DFT results

PBEsol run on AgAl in P6̄m2 (remark: without LO-TO splitting) finished: top zone-centre optical mode = 262 cm^-1
PET-MAD-S 1.6 (machine-learned potential) run on ordered Rb₀.₅Li₀.₅Au in P4/mmm (remark: without LO-TO splitting) finished: top zone-centre optical mode = 301 cm^-1
PBEsol+D3 run on CaMg2Bi2 in P-3m1, +1% uniaxial strain along [1-100] (remark: without LO-TO splitting) finished: top zone-centre optical mode = 236 cm^-1
PBE run on ordered Sn₀.₅Ge₀.₅Se₂, 2D form, isotropic in-plane strain of +2.4% (remark: without LO-TO splitting) finished: top zone-centre optical mode = 262 cm^-1
LDA run on ordered Cd₀.₅Zn₀.₅Te in R3m, ε_biax = -2.25% in the (0001) plane, all other strains zero (remark: without LO-TO splitting) finished: top zone-centre optical mode = 194 cm^-1
SevenNet-l3i5 (machine-learned potential) run on SiZrO₄ in Cmmm (remark: without LO-TO splitting) finished: top zone-centre optical mode = 791 cm^-1 [lab value: SiZrO4 (zircon, tetragonal, I41/amd): highest zone-centre phonon = 1008 cm⁻¹ (Raman spectroscopy)]
PBE run on Pb₂SnTiO₆ in P4/mmm (remark: without LO-TO splitting) finished: top zone-centre optical mode = 740 cm^-1
PET-OMat-S (machine-learned potential) run on ordered In₀.₅Ga₀.₅As in P3m1 (remark: without LO-TO splitting) finished: top zone-centre optical mode = 229 cm^-1
PBE run on wurtzite aluminum arsenide, biaxial ε_∥ = +1%, (0001) plane (remark: without LO-TO splitting) finished: top zone-centre optical mode = 345 cm^-1 [lab value: unstrained AlAs (zinc blende, F-43m): highest zone-centre phonon = 363 cm⁻¹ (Raman)]
PBEsol run on KNbO3 in Pm-3m (remark: without LO-TO splitting) finished: top zone-centre optical mode = 487 cm^-1 [lab value: highest zone-centre phonon = 826 cm⁻¹ (cubic, 710 K, LO3 mode, IR reflectance)]
r2SCAN run on BiCuSeO in P4/nmm, at p = 5 GPa (remark: without LO-TO splitting) finished: top zone-centre optical mode = 444 cm^-1
PET-OMat-S (machine-learned potential) run on Na₄Fe₄PAs₃ in Pmm2 (remark: without LO-TO splitting) finished: top zone-centre optical mode = 367 cm^-1
PBEsol run on SnGeO4 in Cmmm (remark: without LO-TO splitting) finished: top zone-centre optical mode = 731 cm^-1
SevenNet-l3i5 (machine-learned potential) run on Sn₅Ge₄Pb in R3m (remark: without LO-TO splitting) finished: top zone-centre optical mode = 223 cm^-1
PET-OMat-S (machine-learned potential) run on YHfFe₄ in F4̄3m (remark: without LO-TO splitting) finished: top zone-centre optical mode = 299 cm^-1
PBE run on ferroelectric sodium nitrite, -1% [010] uniaxial strain (remark: without LO-TO splitting) finished: top zone-centre optical mode = 1317 cm^-1 [lab value: unstrained NaNO2 (ferroelectric, Imm2): highest zone-centre phonon = 1320 cm⁻¹ (298 K, nu1 internal mode, A1; only TO frequencies listed)]
PET-OMat-S (machine-learned potential) run on ZrGeH₃ in Cmcm (remark: without LO-TO splitting) finished: top zone-centre optical mode = 1388 cm^-1
MACE-MPA-0 (machine-learned potential) run on tetragonal La₂CoO₄ in I4/mmm (remark: without LO-TO splitting) finished: top zone-centre optical mode = 542 cm^-1
LDA run on chalcopyrite copper indium diselenide in I4̄2d, at p = 0.5 GPa (remark: without LO-TO splitting) finished: top zone-centre optical mode = 223 cm^-1 [lab value: CuInSe2 (I-42d) at ambient pressure: highest zone-centre phonon = 212 cm⁻¹ (unpolarised far-infrared reflectivity)]
PBEsol+D3(BJ) run on w-BN in P63mc, +1.5% uniaxial strain along [0001] (remark: without LO-TO splitting) finished: top zone-centre optical mode = 1114 cm^-1 [lab value: unstrained BN (hexagonal, AA' stacking, P63/mmc): highest zone-centre phonon = 1366 cm⁻¹ (Raman spectroscopy)]
SevenNet-0+D3(BJ) (machine-learned potential) run on RbLuSe₂ in R3̄m, +1.5% [0001] uniaxial strain (remark: without LO-TO splitting) finished: top zone-centre optical mode = 166 cm^-1
r2SCAN run on tungsten trioxide (WO₃) in Cmcm, -3% [100] uniaxial strain (remark: without LO-TO splitting) finished: top zone-centre optical mode = 1006 cm^-1
PET-OMAD-S (machine-learned potential) run on In₃Ga₂AlAs₆ in Cm (remark: without LO-TO splitting) finished: top zone-centre optical mode = 338 cm^-1
r2SCAN+rVV10 run on WMoS₂Te₂ in P6̄m2 (remark: without LO-TO splitting) finished: top zone-centre optical mode = 435 cm^-1